{"compound": "GdZn₃O₄", "space_group": "P2₁/m, #11", "method": "r²SCAN", "atomic volume [Å3/atom]": 13.1}
{"compound": "Al₆Ge", "space_group": "P4̄m2, #115", "method": "r²SCAN", "atomic volume [Å3/atom]": 17.0}
{"compound": "CaPtGa₂O₅", "space_group": "P2/m, #10", "method": "r²SCAN", "atomic volume [Å3/atom]": 11.6}
{"compound": "BaInAlSi", "space_group": "Pmc2₁, #26", "method": "r²SCAN", "atomic volume [Å3/atom]": 27.4}
{"compound": "Rh₂Si₃Bi", "space_group": "P2/m, #10", "method": "r²SCAN", "atomic volume [Å3/atom]": 18.0}
{"compound": "Y₂ZnNiSe₅", "space_group": "P1, #1", "method": "r2SCAN+rVV10", "atomic volume [Å3/atom]": 25.1}
{"compound": "Cu₂AsF", "space_group": "P1, #1", "method": "r2SCAN+rVV10", "atomic volume [Å3/atom]": 14.1}
{"compound": "Pd3AgH4", "space_group": "Fm-3m", "method": "r²SCAN", "atomic volume [Å3/atom]": 9.8}
{"compound": "RuWO₄", "space_group": "P4̄2₁m, #113", "method": "r²SCAN", "atomic volume [Å3/atom]": 11.0}
{"compound": "Mn₂MoF₇", "space_group": "C2, #5", "method": "r2SCAN+U", "atomic volume [Å3/atom]": 13.5}
{"compound": "V₉InSn₂", "space_group": "P4/mmm, #123", "method": "r²SCAN", "atomic volume [Å3/atom]": 15.6}
{"compound": "GeSb4Se4", "space_group": "P-3m1", "method": "r2SCAN+D4", "atomic volume [Å3/atom]": 27.9}
{"compound": "Zr₂OSe₃", "space_group": "P2₁/m, #11", "method": "r2SCAN+rVV10", "atomic volume [Å3/atom]": 20.2}
{"compound": "MoNi", "space_group": "P4/nmm", "method": "r²SCAN", "atomic volume [Å3/atom]": 13.0}
{"compound": "Sc₂Be₃C₃", "space_group": "P6₃/mmc, #194", "method": "r²SCAN", "atomic volume [Å3/atom]": 9.6}
{"compound": "BaLaO2", "space_group": "P2/m", "method": "r²SCAN", "atomic volume [Å3/atom]": 22.0}
{"compound": "MnFe₅B₃", "space_group": "C2/m, #12", "method": "r²SCAN", "atomic volume [Å3/atom]": 9.5}
{"compound": "Nb₂V₄O₉", "space_group": "P3₁, #144", "method": "r²SCAN", "atomic volume [Å3/atom]": 10.7}
{"compound": "CoGaNbS5", "space_group": "P-3m1", "method": "r2SCAN+rVV10", "atomic volume [Å3/atom]": 18.1}
{"compound": "Ho3Ru3InGa8", "space_group": "Pm-3m", "method": "r²SCAN", "atomic volume [Å3/atom]": 17.4}
{"compound": "SrLaAl", "space_group": "P2₁/m, #11", "method": "r²SCAN", "atomic volume [Å3/atom]": 36.3}
{"compound": "TiGaSn", "space_group": "P4/mmm, #123", "method": "r²SCAN", "atomic volume [Å3/atom]": 20.3}
{"compound": "ScRuMoO₆", "space_group": "P4̄2₁m, #113", "method": "r²SCAN", "atomic volume [Å3/atom]": 11.2}
{"compound": "NiSe", "space_group": "R3m, #160", "method": "r2SCAN+rVV10", "atomic volume [Å3/atom]": 15.7, "measured": "NiSe (P63/mmc): volume 15.51 Å³/atom (diffraction)"}
{"compound": "FeTa2O7", "space_group": "Cm", "method": "r²SCAN", "atomic volume [Å3/atom]": 12.8}
{"compound": "CuSc2TaN4", "space_group": "P21/c", "method": "r²SCAN", "atomic volume [Å3/atom]": 12.0}
{"compound": "Sc₄Se₅", "space_group": "C2/c, #15", "method": "r2SCAN+rVV10", "atomic volume [Å3/atom]": 21.9}
{"compound": "SrBiNbO₅", "space_group": "Pnma, #62", "method": "r²SCAN", "atomic volume [Å3/atom]": 14.2}
{"compound": "ordered Sc₀.₆In₀.₄N", "space_group": "R3̄m, #166", "method": "r²SCAN", "atomic volume [Å3/atom]": 11.9}
{"compound": "Hf₃MoN₆", "space_group": "R3, #146", "method": "r²SCAN", "atomic volume [Å3/atom]": 12.2}
{"compound": "PbS", "space_group": "P6₃/mmc, #194", "method": "r2SCAN+rVV10", "atomic volume [Å3/atom]": 26.5, "measured": "PbS (Fm-3m): volume 25.91 Å³/atom (150 K, diffraction)"}
{"compound": "antifluorite Be₂C", "method": "r²SCAN", "atomic volume [Å3/atom]": 6.8, "measured": "volume 6.77 Å³/atom (diffraction)"}